In the lab, TaAs2 (monoclinic, C2/m) at ambient pressure shows a highest zone-centre phonon of 286.3 cm⁻¹ (single crystal, 10 K, polarized Raman scattering). When TaAs2 in No. 180 (at 10 GPa) is calculated with SevenNet-0 (machine-learned potential) (remark: without LO-TO splitting), the maximum zone-center phonon frequency (no LO-TO splitting) is 210 cm⁻¹. In experiments on MgAl2O4 (cubic spinel, Fd-3m), the highest zone-centre phonon is 768 cm⁻¹ (single crystal, confocal Raman). We ran PBEsol on calcium titanate-type MgAl2O4 (remark: without LO-TO splitting) and found that its maximum zone-center phonon frequency (no LO-TO splitting) is 786 cm⁻¹.